DFT results

We ran hybrid DFT (HSE06) on Pb2SnSTe2 [Imm2, No. 44] and found that its calculated Eg^dir is 0.521 eV.

When thortveitite-type In2Si2O7 (+1% uniaxial strain along [001]) is calculated with HSE06@PBE, the calculated Eg^dir is 4.692 eV.

When Ag2SnS2Te [Cmc21] is calculated with hybrid DFT (HSE06), the calculated Eg^dir is 1.216 eV.

When AlGeNO2 [Imma, No. 74] is calculated with hybrid DFT (HSE06), the calculated Eg^dir is 0.882 eV and the hole effective mass (harmonic mean over directions) is 0.575 m₀.

We ran GLLB-SC on GaInRb2As2O [Cm, No. 8] (at 4 GPa) and found that its calculated Eg^dir is 2.137 eV.

We ran GW (G₀W₀@HSE06) on zinc-blende AlN (at 3 GPa) and found that its calculated Eg^dir is 6.646 eV. Measurements on AlN (F-43m) find a smallest direct gap of 5.93 eV (film, spectroscopic ellipsometry).

We ran hybrid DFT (HSE06) on GaAuS2 [I-42d, No. 122] (on the lattice of AgGaS2) and found that its calculated Eg^dir is 1.001 eV and its hole effective mass (harmonic mean over directions) is 0.384 m₀.

When WYN3 [R3c, No. 161] is calculated with rSCAN, the calculated Eg^dir is 1.707 eV.

When delta-GaSe is calculated with evGW0@r2SCAN, the calculated Eg^dir is 2.298 eV. As measured, GaSe (P63mc) has a band gap of 3.5 eV (film, 1 layer, 77 K, scanning tunnelling spectroscopy).

When C10H20N6NiO8S2 [P-1, No. 2] (at 0.5 GPa) is calculated with rVV10, the calculated Eg^dir is 1.417 eV.

When TiPbBaSe4 [P2_1/m, No. 11] is calculated with hybrid DFT (HSE06), the calculated Eg^dir is 2.617 eV.

When BiAg2LaO2Se2 [P4mm, No. 99] is calculated with DFT (PBEsol), the calculated Eg^dir is 0.522 eV.

We ran DFT (r2SCAN) on LiClF [I4/mmm, No. 139] and found that its calculated Eg^dir is 1.850 eV.

We ran B3PW91 on AlGaIn2P4 [P3m1, No. 156] and found that its calculated Eg^dir is 1.958 eV.

When NaLiV2Se3S [C2/m] (+3% biaxial strain in the (001) plane) is calculated with hybrid DFT (HSE06), the calculated Eg^dir is 0.711 eV, the elastic strain energy is 13.96 meV per atom and the ⟨σ∥⟩ (tension positive) is 4.129 GPa.

We ran hybrid DFT (HSE06) on ferroelectric orthorhombic HfO2 (+2.25% shear strain between [010] and [001]) and found that its calculated Eg^dir is 6.347 eV, its elastic strain energy is 1.750 meV per atom and its shear stress τ is 2.251 GPa. In experiments on unstrained HfO2 (monoclinic, P21/c), the smallest direct gap is 5.61 eV (powder, 300 K, diffuse reflectance).

We ran revPBE0 on InPS3 [Immm] and found that its calculated Eg^dir is 3.414 eV and its median energy of optical transitions is 7.089 eV.

When NbV3O10 [P1] is calculated with AM05, the calculated Eg^dir is 1.447 eV.

When Mg2SiO4 [P-3m1, No. 164] (-2.25% uniaxial strain along [1-100]) is calculated with DFT (LDA), the calculated Eg^dir is 4.847 eV. When unstrained Mg2SiO4 (forsterite, Pnma) is measured, the optical gap is 7.5 eV (single crystal, onset of absorption, possibly excitonic, band gap may be higher, optical transmission).

We ran HSE12s on S [P-1] (at 1 GPa) and found that its calculated Eg^dir is 3.229 eV.

We ran GW (G₀W₀@PBEsol) on C4H9NO2Te [P-1, No. 2] and found that its calculated Eg^dir is 5.123 eV.

When Cd4SnS3Se2 [R3m, No. 160] is calculated with LAK, the calculated Eg^dir is 1.198 eV.

We ran hybrid DFT (HSE06) on C4H12F4O2S2Pb2 [P-1, No. 2] (at 4.5 GPa) and found that its calculated Eg^dir is 5.195 eV and its hole effective mass (harmonic mean over directions) is 2.904 m₀.

We ran M06-HF on In2NaAgTe4 [I-42m, No. 121] and found that its calculated Eg^dir is 5.802 eV and its median energy of optical transitions is 9.936 eV.